Calculated properties

- TaGeSb [P4/nmm], (100) surface plane, 11.1 Å film: HISS+SOC work function Φ 4.50 eV
- TiNbAl [P6_3/mmc], (10-10) surface plane, 7.9 Å film: r2SCAN work function Φ 4.00 eV
- EuIn4, (110) thin film, about 9 Å thick, with Tl for the outermost In: HISS work function Φ 3.63 eV
- Ni7As2Te [I4/mmm], (100) surface, 3.8 Å film: PBEsol work function Φ 4.47 eV
- indium [P6_3/m], (11-20) surface plane, 8.8 Å film: r2SCAN work function Φ 3.93 eV [observed: In (I4/mmm): work function 4.12 eV]
- TiSiSb [P4/nmm], (100) surface plane, 10.8 Å film: SOGGA work function Φ 4.27 eV
- CaPtSi [P213], (001) surface, 12.6 Å film: r2SCAN+SOC work function Φ 3.80 eV
- YAu2Al2 [I4/mmm], (100) surface plane, 10.2 Å film: HSE06 work function Φ 4.33 eV
- NbAlC [P4/nmm], (110) surface plane, 11.1 Å film: r2SCAN+rVV10 work function Φ 3.82 eV
- WMoS2Se2, Cl substituting for S (next to 2 Mo and 1 W) in a sheet, 1 in 12: HSE06 (remark: doubtful) work function Φ 3.85 eV
- TaSe2, Cl substituting for Se in a sheet, 1 in 24: BEEF-vdW work function Φ 5.60 eV
- Ti3FeRh2 [P4/mmm], (110) surface plane, 4.1 Å film: PBEsol work function Φ 4.28 eV
- CaMgAu2 [R-3m], (11-20) surface plane, 9.3 Å film: r2SCAN+SOC work function Φ 3.70 eV
- MgSc2N [P6_3/mmc], (10-10) surface plane, 11.1 Å film: PBEsol work function Φ 3.09 eV
- MgRuGa, (100) thin film, about 10 Å thick (on the ordered crystal's own axes), with Zn for the outermost Ga: N12 work function Φ 3.95 eV
- Ta4Mo3 [R-3m], (0001) surface plane, 6.5 Å film: r2SCAN work function Φ 3.76 eV
- RuBiSb [P2_1/c], (010) surface plane, 10.2 Å film: HSE12s work function Φ 4.62 eV
- RuCo2Ni2Al5 [Amm2], (010) surface, 8.0 Å film: HSE06 (remark: doubtful) work function Φ 4.66 eV
- Au2Ag7 [P-62m], (10-10) surface plane, 20.6 Å film: PBEsol work function Φ 4.69 eV
- BaPt4In6 [I-42m], (001) surface plane, 10.0 Å film: HISS work function Φ 4.16 eV
- BaGa [I4/mmm], (100) surface, 3.7 Å film: PBEsol work function Φ 3.46 eV
- RuRh4Al5 [P4/mmm], (101) surface, 11.7 Å film: r2SCAN work function Φ 3.87 eV
- ordered Ag3In0.5Al0.5 [R-3], (11-20) surface plane, 7.6 Å film: r2SCAN+SOC work function Φ 4.27 eV
- TaSiTe [P4/nmm], free-standing 2D crystal, 2 layers: optB88-vdW work function Φ 4.32 eV
- RhSn4 [I41/acd], (110) surface, 4.4 Å film: HSE03 work function Φ 4.42 eV
- Sr2N2Cl [C2/c], (010) surface plane, 4.1 Å film: r2SCAN+SOC work function Φ 1.62 eV
- BaMnPF [P4/nmm], (100) surface plane, 5.9 Å film: r2SCAN+rVV10 work function Φ 2.44 eV
- RuIr3Co, (001) thin film, about 10 Å thick (on the ordered crystal's own axes), with Cu for the outermost Ir: PBEsol work function Φ 4.80 eV
- Ba2Cu6P3 [P-62m], (10-10) surface, 13.3 Å film: BEEF-vdW work function Φ 2.77 eV
- Li2NbVSe4 [P-6m2], (11-20) surface plane, 6.8 Å film: vdW-DF3-opt1 work function Φ 4.60 eV
- AgCu4Al3 [P3m1], (11-20) surface plane, 4.1 Å film: r2SCAN work function Φ 4.42 eV
- SrMgAuAg [R3m], (11-20) surface plane, 14.0 Å film: r2SCAN+SOC work function Φ 3.45 eV